DFT results

compound; symmetry; case; expt.; theory; remark; result
Ba15MnP48; No. 1; -; -; r2SCAN+rVV10; -; volume 24.8 Å³/atom
Mg4Nb6O19; No. 197; -; -; r2SCAN+rVV10; -; volume 11.7 Å³/atom
La2Cu(SeO3)4; No. 14; -; -; r2SCAN meta-GGA; -; "largest atomic moment 0.67 μB; magnetisation 0.00 T; lead of parallel spins over the best other order -2 meV per magnetic atom"
Ca2Ge; No. 62; -; -; r2SCANh; -; "computed least direct gap 0.97 eV; computed band gap with spin-orbit coupling 0.96 eV; density 3.04 g/cm³; energy above competing phases 5 meV/atom"
LaCrO3; No. 62; -; bulk modulus = 188 GPa (high-pressure neutron powder diffraction at room temperature); r2SCAN+rVV10; -; bulk modulus 192 GPa
Sc2CuGe; P21/m; -; -; r2SCAN meta-GGA; -; formation energy -0.62 eV/atom
lautite (CuAsS); No. 62; (201)-oriented surface; -; DFT (PBEsol); -; surface energy 0.47 J/m2
NdNi4Ga6; No. 187; -; -; r2SCAN meta-GGA; 4f moments left out; magnetic moment 0.00 μB/atom
Ca2HfO4; No. 55; -; -; r2SCAN+rVV10, Reuss's bound at 300 K; -; Reuss bulk modulus at 300 K by r2SCAN 132.0 GPa
ordered Hf0.5Zr0.5O2; No. 14; -; -; SCAN; -; computed least direct gap 4.18 eV
TbCu4Al8; No. 139; (310)-oriented surface; -; r2SCAN meta-GGA; -; surface energy 1.34 J/m2
wurtzite ZnO; P63mc; temperature: 300, carriers: electrons, doping: 19; -; r2SCAN meta-GGA; -; longitudinal modulus, as AMSET was given it 206 GPa
La3HgO2; No. 164; -; -; r2SCAN meta-GGA; -; volume 21.9 Å³/atom
CaZn2(PO4)2; No. 2; -; -; HSE06 hybrid DFT; -; computed least direct gap 5.94 eV
Fe8Co2Si; R-3m; -; -; r2SCAN meta-GGA; -; volume 11.3 Å³/atom
Tb2PbTe; No. 141; -; -; r2SCAN meta-GGA; -; "shear modulus 36 GPa; Young's modulus 89 GPa"
chalcopyrite AgInSe2; No. 122; -; density = 5.81 g/cm³ (chalcopyrite, X-ray), cohesive energy = 3.122 eV per atom (heat of atomization); r2SCAN+rVV10; -; "density 5.71 g/cm³; energy above competing phases -19 meV/atom; cohesive energy 3.29 eV/atom"
LiCuAl2Te4; No. 82; -; -; HSE06 hybrid DFT; -; "computed least direct gap 2.63 eV; computed band gap with spin-orbit coupling 2.40 eV"
RbBS2; No. 167; -; -; HSE06 hybrid DFT; -; computed band gap 3.83 eV
PdAg40Au15; No. 1; -; -; r2SCAN meta-GGA; -; "density 12.62 g/cm³; energy above competing phases 12 meV/atom; cohesive energy 3.09 eV/atom; states at Fermi level 0.26 per eV per atom"
Mg2VO3; C2/m; -; -; HSE06 hybrid DFT; -; volume 9.5 Å³/atom
La4CuO7; No. 12; -; -; r2SCAN+rVV10; -; magnetic moment 0.00 μB/atom
Zr4O5N2; No. 108; -; -; r2SCAN+rVV10; -; magnetic moment 0.00 μB/atom
Lu2ZrO5; No. 15; -; -; the study of doping limits (r2SCAN, against HSE06's band edges); -; "p-type doping limit above the valence-band top 2.18 eV; n-type doping limit below the conduction-band bottom 0.84 eV; lower doping limit 0.84 eV"
ZnC2O4·2H2O; C2/c; -; -; HSE06 hybrid DFT; -; computed least direct gap 5.09 eV
La8Ga2Ti2O19; No. 2; -; -; HSE06 hybrid DFT; -; computed band gap 5.40 eV
Bi5O2S5; No. 12; (001)-oriented surface; -; r2SCAN meta-GGA; -; surface energy 0.19 J/m2
Sc4C3; No. 220; face: (1 1 0); -; a search for surface states (r2SCAN); -; computed part of the gap that surface states fill 0.58 eV
ordered In0.5Al0.5N; No. 122; (110)-oriented surface; -; the study of a molecule's splitting in DFT (r2SCAN, on a path from the gas that only a learned potential relaxed); on (110); barrier to splitting gaseous H2 in r2SCAN 0 eV
ordered In0.75Ga0.25P; No. 121; (102)-oriented surface; -; RPBE; -; adsorption energy of C by RPBE 3.91 eV
Sr9Sn3O2; No. 164; -; -; r2SCAN+rVV10; -; formation energy -1.36 eV/atom
Ag2GaAlO4; No. 164; -; -; r2SCAN+rVV10; -; bulk modulus 172 GPa